Simulation summary

When ThSb2 [P4/nmm] is calculated with r²SCAN+rVV10, the density is 8.94 g/cm³, the energy above competing phases is -65 meV/atom, the cohesive energy is 4.91 eV/atom and the states at Fermi level is 0.34 per eV per atom.

We ran HSE06+D3 on Na2HSI [R3m] and found that its net moment is 0.00 μB/atom.

When langbeinite-type Rb2Mg2W3O12 is calculated with DFT-r2SCAN, the calculated band gap is 5.06 eV.

When KC2O3F3 [Pm] is calculated with DFT-HSE06, the calculated least direct gap is 7.88 eV.

We ran an independent-particle absorption spectrum (r²SCAN, shifted to HSE06's gap) on titanium tin oxide (Ti2SnO5) [P21/c] and found that its birefringence at 589 nm is 0.048, its refractive index at 589 nm is 2.56 and its calculated height of the onset of absorption above the band gap is 0.30 eV.

When ScOCl [R-3m] is calculated with DFT-r2SCAN, the density is 3.16 g/cm³.

As measured, KNb4O5F (P4/mmm) has a volume of 13.15 Å³/atom (diffraction). We ran DFT-r2SCAN on KNb4O5F [P4/mmm] and found that its volume is 13.2 Å³/atom.

We ran DFT-r2SCAN on strontium lanthanum scandium oxide (SrLa2Sc2O7) [I4/mmm] and found that its density is 5.52 g/cm³, its energy above competing phases is 41 meV/atom and its cohesive energy is 6.78 eV/atom.

We ran DFT-r2SCAN on Tl2CdSnSe4 [I-42m] and found that its static permittivity is 30.5.

In the lab, P2O5 (Pnma) shows a density of 2.89 g/cm³ (O′ (orthorhombic)). In the lab, P4O10 (phase not stated) shows a cohesive energy of 6734.3 kJ/mol (enthalpy of atomisation at 298 K). We ran DFT-r2SCAN on o'-P2O5 and found that its density is 2.87 g/cm³, its energy above competing phases is -250 meV/atom and its cohesive energy is 5.11 eV/atom.

When BiCH3Cl2 [Cm] is calculated with optB86b-vdW, the energy of formation is -0.44 eV/atom.

We ran DFT-r2SCAN on LiAgAs2Te4 [C2/m] and found that its electronic permittivity by r2SCAN is 22.86.

When lithium platinum phosphide (Li5Pt6P6) [Im-3m] is calculated with a learned potential, at 300 K with vibrations, on a structure that the potential relaxed and DFT didn't, the volume at 300 K with vibrations by a learned potential is 14.97 Å³ per atom.

When magnesium ruthenium rhodium antimonide (MgRuRhSb) [P4/nmm] is calculated with r²SCAN+rVV10, the density is 9.51 g/cm³, the energy above competing phases is 25 meV/atom, the cohesive energy is 4.69 eV/atom and the states at Fermi level is 0.29 per eV per atom.

We ran DFT-HSE06 on magnesium aluminum oxide (MgAl4O7) [R-3] and found that its calculated least direct gap is 6.27 eV.

When Ba3Sc2O5Te [P4/mmm] is calculated with DFT-HSE06, the calculated band gap is 2.70 eV.

When ThOs2Si2 [I4/mmm] is calculated with DFT-r2SCAN, the plasma energy in r2SCAN is 4.30 eV, the resistivity at 300 K of a square wire 8 nm wide in r2SCAN is 23.0 μΩ cm, the phonon-limited resistivity at 77 K by Ziman's formula in r2SCAN is 3.85 μΩ cm, the rise of the phonon-limited resistivity with temperature at 300 K in r2SCAN is 0.368 % per K, the Drude lifetime of the electrons at 300 K in r2SCAN is 11.7 fs and the ratio of the highest to the lowest resistivity by direction is 2.41.

In the lab, PbI2 (P-3m1) shows a density of 6.2 g/cm³ (300 K) and a cohesive energy of 1.97 eV per atom. We ran DFT-r2SCAN on 2H-PbI2 [P-3m1] and found that its density is 5.64 g/cm³, its energy above competing phases is -766 meV/atom and its cohesive energy is 2.54 eV/atom.

We ran DFT-r2SCAN on LaAu5 [F-43m] and found that its phonon-limited resistivity at 300 K is 71.5 μΩ cm.

When MgAuIn intermetallic [Pnma] is calculated with r²SCAN, for the best-conducting or the mean polarisation, the energy of the lowest plasmon for the best-conducting or the mean polarisation is 11.34 eV.

When Zr3CN2 [I4/mmm] is calculated with DFT-r2SCAN, the density is 7.00 g/cm³, the cohesive energy is 7.38 eV/atom and the states at Fermi level is 0.26 per eV per atom.

When SrHg2 intermetallic [Imma] is calculated with DFT-r2SCAN, the density is 9.54 g/cm³, the energy above competing phases is -45 meV/atom, the cohesive energy is 1.47 eV/atom and the states at Fermi level is 0.58 per eV per atom.

We ran DFT-PBEsol on RbNaMg2F6 [R3] (remark: without LO-TO splitting) and found that its top optical phonon is 484 cm-1.

We ran r²SCAN+rVV10 on gold niobium selenide (Au3NbSe4) [P-43m] and found that its lowest optical vibration at Γ is 27 cm⁻¹ and its highest vibration at Γ, with the longitudinal shift is 266 cm⁻¹.